{"compound": "zinc-blende gallium arsenide", "method": "rVV10", "remark": "doubtful: the gap is so narrow that the bands may be inverted", "hole conductivity effective mass (directional harmonic mean) [mₑ]": 0.039, "experiment": "hole mass = 0.48 m_e (density-of-states)"}
{"compound": "YC2", "space_group": "P6/mmm", "system": "on the lattice of YB2", "method": "DFT (PBEsol)", "mean distance to the closest neighbouring atom [Å]": 2.156, "mean C-site bond distance (CN = 3) [Å]": 1.891}
{"compound": "purple plague (AuAl2)", "space_group": "No. 225", "method": "rev-vdW-DF2", "volume per atom [Å³ per atom]": 18.3, "experiment": "volume = 18.00 Å³/atom (diffraction)"}
{"compound": "TiSiO4", "space_group": "I-4m2", "method": "DFT (r2SCAN)", "remark": "doubtful: the cell's symmetry or starting geometry may have kept it from a lower structure", "ρ [g/cm3]": 1.887, "cell parameter a [Å]": 5.584, "lattice parameter c [Å]": 7.899}
{"compound": "α-nickel(II) sulfide", "space_group": "No. 194", "method": "DFT (PBEsol)", "θD^el [K]": 282.1, "experiment": "Debye temperature = 373 K (calorimetric, low-temperature heat capacity)"}
{"compound": "NaHF2", "space_group": "R-3m", "system": "at 4 GPa", "method": "DFT (PBEsol)", "wavenumber of the lowest-lying optical phonon at the Brillouin zone centre (negative if imaginary) [cm-1]": 176.5}
{"compound": "rock-salt CdS", "space_group": "Fm-3m", "method": "MACE-MPA-0+D3(BJ) (machine-learned potential)", "formation energy from the elements [eV/atom]": -0.64, "experiment": "CdS (hexagonal, P63mc): formation enthalpy = -161.9 kJ/mol, or -0.839 eV/atom"}
{"compound": "delafossite CuAlO2", "space_group": "R-3m", "method": "DFT (r2SCAN)", "volume per atom [Å³ per atom]": 9.9, "experiment": "volume = 10.04 Å³/atom (diffraction)"}